First-principles data

We ran GGA-PBEsol on ZrHfGe₂ in R3̄m and found that its DOS within ~0.2 eV of EF is 0.252 states/eV per atom, its Fermi velocity averaged over the Fermi surface is 4.837 10⁵ m/s, its GH is 50.35 GPa, its polycrystalline Young's modulus (Hill) is 132.8 GPa, its C11 is 189.0 GPa and its C12 is 71.00 GPa.
When zinc-blende AlAs in F-43m (+4.5% shear strain between [001] and [110]) is calculated with RS-DDH, the calculated band-gap energy is 1.87 eV. When unstrained AlAs (zinc blende, F-43m) is measured, the band gap is 2.15 eV (300 K, indirect).
We ran GGA-PBEsol on Au₃Hf₂Mg in P4/mmm (at 7.5 GPa) (remark: without LO-TO splitting) and found that its highest Γ-point phonon frequency is 273 cm⁻¹.
When Ag₂Au₂CaBa in P3̄m1 is calculated with GGA-PBEsol (remark: without LO-TO splitting), the highest Γ-point phonon frequency is 180 cm⁻¹.
We ran AM05 on Sn₂Ge₃C in Imm2 and found that its ΔHf is 0.43 eV per atom.
When InHf₂C in R3m is calculated with r2SCAN+SOC, the calculated band-gap energy is 0.00 eV. In the lab, InHf2C (211 MAX phase, P63/mmc) shows a band gap of 0 eV (a metal, no gap).
We ran PET-MAD-S 1.6 (machine-learned potential) on In₂Ag₂MgLa in P3̄m1 and found that its volume per atom is 23.4 Å³ per atom.
We ran r2SCAN+SOC on WNbTi₂N₂ in P4mm and found that its ΔHf is -0.61 eV per atom.
When InBiSe₃ in R3m is calculated with PET-OMAD-S+D3(BJ) (machine-learned potential), the softest optical mode frequency at q = 0 (negative if unstable) is 49.60 cm⁻¹.
We ran r²SCAN on InSc₆N₇ in Immm and found that its volume per atom is 11.6 Å³ per atom.
We ran MACE-MPA-0 (machine-learned potential) on Al₄Ir₆FeMn in C2/m and found that its volume per atom is 13.8 Å³ per atom.
When SnAs₂O₆F₂ in P3̄m1 is calculated with r2SCAN+D3(BJ), the electron band mass is 0.43 mₑ.
We ran r2SCAN+rVV10 on W₂NbSi₆ in C222 and found that its calculated band-gap energy is 0.00 eV.
We ran LDA on VLiTe₂ in P6₃/mmc (+2% biaxial strain in the (0001) plane) and found that its volume per atom is 20.6 Å³ per atom.
When Ga₂ZnRh₃ in P4/mmm is calculated with HSE06, the ΔHf is -0.89 eV per atom.
When TiVC in I-42d is calculated with GGA-PBEsol, the B0 is 226 GPa.
When Mo₂NbSe₂Te₄ in P3m1 (at 1.5 GPa) is calculated with LDA, the DOS within ~0.2 eV of EF is 0.451 states/eV per atom.
When Ga₂Cd₄AgNaSe₈ in Pm is calculated with GGA-PBEsol, the B0 is 49 GPa.
When NiPtIr₂ in Pmmm is calculated with SG4, the softest optical mode frequency at q = 0 (negative if unstable) is 104.5 cm⁻¹.
When Sn₃Te₂Se in R32 is calculated with r²SCAN, the volumetric mass density is 6.237 g cm⁻³, the average nearest-neighbour interatomic distance is 3.119 Å, the lattice parameter along the a axis is 7.219 Å, the c-axis lattice parameter is 12.22 Å and the mean bond length between the Sn site and its 6 nearest neighbours is 3.155 Å.
We ran PET-MAD-S 1.6+D3(BJ) (machine-learned potential) on CS2 in R-3c (at 8 GPa) and found that its volume per atom is 17.8 Å³ per atom.
When V2Al in I4/mmm is calculated with AM05, the volume per atom is 13.8 Å³ per atom.
When In₃BAsSb₃ in Pm is calculated with r2SCAN+D3(BJ)-ATM, the volume per atom is 28.6 Å³ per atom.
When Sn₃NiSr in I4mm is calculated with LDA, the volume per atom is 23.1 Å³ per atom. As measured, Sn3NiSr (I4mm) has a volume of 24.44 Å³/atom (diffraction).
We ran HSE06 on BiPb₂Sr in P4/mmm (+1.6% biaxial strain in the (110) plane, other dimensions held) and found that its Fermi velocity averaged over the Fermi surface is 6.843 10⁵ m/s, its E_strained − E_unstrained is 4.016 meV per atom and its mean in-plane normal stress in the tension-positive convention is 1.316 GPa.
We ran DD-RSH-CAM on Ta₂CdO₆ in Imm2 (on the lattice of ZnTa2O6) and found that its calculated direct gap Eg,dir is 5.539 eV.
We ran rVV10 on InNaP₂Se₃S₃ in P1 (on the lattice of NaAlP2Se3S3) and found that its softest optical mode frequency at q = 0 (negative if unstable) is 37.38 cm⁻¹.
We ran DD-RSH-CAM on Ga₂AgKS₄ in I4̄2m and found that its calculated band-gap energy is 2.74 eV.
When MoTa₄ in R3̄m (+2.25% uniaxial strain along [11-20]) is calculated with EAM (force field), the volume per atom is 17.6 Å³ per atom.
We ran r²SCAN on HfFe3Al2 in Cmmm (remark: doubtful: the cell isn't fully relaxed) and found that its volume per atom is 13.6 Å³ per atom.
We ran HSE06 on α-KHF₂ and found that its calculated direct gap Eg,dir is 9.396 eV.
We ran HSE06 on PbSnLi₂Se₃ in Cm and found that its volume per atom is 25.4 Å³ per atom.